First-principles data

At the r2SCAN+rVV10 level, FeB-type PtY shows a computed band gap of 0.00 eV.

According to HSE06 hybrid DFT, CuInMg2Se4 (No. 121) has a computed band gap of 1.87 eV.

Measurements on MgMoO4 (C2/m) find a band gap of 4.97 eV (single crystal, optical absorption edge). According to DD-r2SCANH with spin-orbit coupling, wolframite-type MgMoO4 (No. 13) has a computed band gap of 4.93 eV.

According to HSE06 hybrid DFT, O10Pr3Re2 (No. 12) (remark: 4f levels left out) has a computed band gap of 1.26 eV.

At the HSE06 hybrid DFT level, Ga8O24V7Zn (No. 164) shows a computed band gap of 1.95 eV.

According to HSE06 hybrid DFT, PbFCl-type FIPb has a computed band gap of 2.63 eV.

At the r2SCAN meta-GGA level, AsRhSr (No. 198) shows a computed band gap of 0.00 eV.

According to HSE06 hybrid DFT, N2Nd4S3 (No. 12) (remark: 4f levels left out) has a computed band gap of 2.07 eV.

At the HSE06 hybrid DFT level, As2Ga4SSn (No. 121) shows a computed band gap of 1.10 eV.

According to HSE06 hybrid DFT, alpha-Pb3V2O8 (C2) has a computed band gap of 4.08 eV.

According to r2SCAN+rVV10, antiperovskite AlCLa3 has a computed band gap of 0.00 eV.

According to HSE06 hybrid DFT, ordered Mg0.75Zn0.25S (No. 215) has a computed band gap of 4.16 eV.

According to HSE06 hybrid DFT, BaO3Si (No. 14) has a computed band gap of 6.57 eV.

As measured, Bi2Se2Te (alloy, R-3m) has a band gap of 0.25 eV (ARPES at 10-80 K). According to HSE06 hybrid DFT, skippenite (Bi2Se2Te) (remark: without spin-orbit coupling) has a computed band gap of 1.05 eV.

According to HSE06 hybrid DFT, F12H12HfO4Pt (No. 2) has a computed band gap of 5.00 eV.

According to HSE06+D3, AsDyTe (No. 62) (remark: 4f levels left out) has a computed band gap of 0.52 eV.

At the r2SCAN+rVV10 level, BiO4Sc (No. 65) shows a computed band gap of 0.77 eV.

According to r2SCAN meta-GGA, Mo5Nb3 (No. 229) has a computed band gap of 0.00 eV.

At the HSE06 hybrid DFT level, AgO6TaW (No. 146) shows a computed band gap of 3.17 eV.

According to r2SCANh, HfN2Zn (No. 156) has a computed band gap of 3.32 eV.

According to DD-r2SCANH with spin-orbit coupling, In2MgN4Sn (No. 82) has a computed band gap of 1.50 eV.

According to HSE06 hybrid DFT, LiCuIn2Te4 (I-4) has a computed band gap of 1.57 eV.

At the r2SCAN meta-GGA level, CaH6RuY (No. 216) shows a computed band gap of 0.00 eV.

According to HSE06 hybrid DFT, AsSe2 (No. 5) has a computed band gap of 1.26 eV.